Calculated properties

Within MACE-MPA-0 (machine-learned potential), Mo3RuCo2Si3 in P3m1 is found to have a shear modulus (Hill average) of 48.99 GPa, a Young's modulus (Hill average) of 134.1 GPa, an elastic constant C11 of 263.1 GPa, an elastic constant C12 of 135.1 GPa, an elastic constant C13 of 131.4 GPa and an elastic constant C33 of 215.5 GPa.

A Li atom occupying a Zn lattice site in hexagonal Zn4PdHf in P6/mmm (1-in-24 replacement) was studied in r2SCAN+D3(BJ)+SOC (remark: doubtful: it includes the strain energy of another functional's geometry), where its substitution energy equals 0.22 eV.

Within DFT-r2SCAN, Y substituting for La in La2IrRh3Ga4 in C222 (1 in 6) is found to have a lattice constant a of 6.074 Å, a lattice constant b of 6.082 Å, a lattice constant c of 10.08 Å, a mean distance from the doped site to its 18 nearest neighbours of 3.336 Å and a change in volume per atom of -1.022 %.

Within DFT-r2SCAN, Zn4Si3GeO12 in Cm is found to have a density of 4.039 g/cm³, a mean distance to the nearest neighbour of 1.709 Å, a lattice constant a of 13.46 Å, a lattice constant b of 5.537 Å, a lattice constant c of 9.501 Å and a β of the conventional cell of 134.8 °.

Within DFT-HSE06, the tetragonal Ga2Au2Y (100) surface in P4/nmm (slab thickness = 4.3 Å) (remark: doubtful: it includes the strain energy of another functional's geometry) is found to have a surface energy of 1.05 J/m².

rhombohedral CrLaAs2 in R-3m was studied in GAM, where its net moment equals 0.73 μB per atom.

Within DFT-PBEsol, YInGa2Al2N6 in C2 is found to have a volume of 12.6 Å³ per atom.

Within DFT-r2SCAN, orthorhombic BiRuO4 in Cmcm is found to have a net moment of 0.18 μB per atom.

Within DFT-HSE06, an As atom occupying a Te lattice site (next to 1 Pt and 2 V) in a sheet of V2PtTe6 (1-in-18 replacement) is found to have a substitution energy of 0.82 eV.

Within mBEEF, an Y atom occupying a Sn lattice site in hexagonal SnCu3 in P6_3/mmc (1-in-6 replacement) (remark: doubtful: it includes the strain energy of another functional's geometry) is found to have a substitution energy of -0.18 eV.

Within DFT-r2SCAN, a neutral Ar interstitial in trigonal Pt3CaB in P-31m (calculated in a cell of 30 atoms) is found to have a density of states within about 0.4 eV of the Fermi level of 0.278 states/eV per atom.

A neutral W-on-Al antisite in Ti2WAl in Fm-3m (32-atom cell) was studied in TM (remark: doubtful: the average over energy may be far from the value at the Fermi level itself, and can even change the other way), where its density of states within about 0.4 eV of the Fermi level equals 0.832 states/eV per atom.

hexagonal SnPtPd in P-62m was studied in SCAN+rVV10 (remark: doubtful), where its density of states within about 0.4 eV of the Fermi level equals 0.269 states/eV per atom.

Within r2SCAN+D3(BJ), a neutral O vacancy (site 2 of 2) in rhombohedral Al2BiTiO6 in R3 (40-atom cell, μi = μi(pure element)) (remark: doubtful: it includes the strain energy of another functional's geometry) is found to have a defect formation energy of 5.08 eV.

ZnPb3Se4 in Pm-3m was studied in DFT-HSE06 (remark: doubtful), where its density of states within about 0.4 eV of the Fermi level equals 0.131 states/eV per atom.

tetragonal NiPdPt2Fe6 in P4mm was studied in DFT-PBEsol, where its energy of formation equals -0.05 eV per atom.

Within r2SCAN+D3(BJ)-ATM, the cubic VK2Br6 (111) surface in Fm-3m (slab thickness = 17.6 Å) is found to have a net moment of 0.11 μB per atom.

Within PET-OMAD-S (machine-learned potential), monoclinic Al8GaIn3As12 in Cm is found to have a volume of 24.1 Å³ per atom.

Within DFT-PBEsol, an I atom occupying a Se lattice site (site 2 of 2) in triclinic In2ZnS2Se2 in P1 (1-in-10 replacement) is found to have a substitution energy of 1.09 eV.

Measurements on Mg0.25Zn0.75O (alloy, wurtzite, P63mc) find a band gap of 3.8 eV (film, 300 K, optical absorption). monoclinic ordered Mg0.25Zn0.75O in P2_1/m was studied in PBE0, where its computed widest gap near the Fermi level equals 4.138 eV and its computed gap between filled and empty levels equals 4.138 eV.

A sheet of CoCl3 in R-3 (3 layers) was studied in rev-vdW-DF2 (remark: doubtful), where its mean electron mass equals 7.41 electron masses.

the epsilon-TaN (10-10) surface in P-62m (slab thickness = 16.5 Å) was studied in DFT-r2SCAN, where its surface energy equals 2.93 J/m².

the tetragonal CoCr2B2 (101) surface in P4/mbm (slab thickness = 7.8 Å) was studied in HISS, where its net moment equals 1.27 μB per atom.

When undoped Li2O (Fm-3m) is measured, the optical gap is 6.6 eV (optical absorption). Within GW (G0W0@r2SCAN), a Cd atom occupying a Li lattice site in cubic Li2O in Fm-3m (Cd doping level: 2.5%) is found to have a computed widest gap near the Fermi level of 3.799 eV and a computed gap between filled and empty levels of 2.114 eV.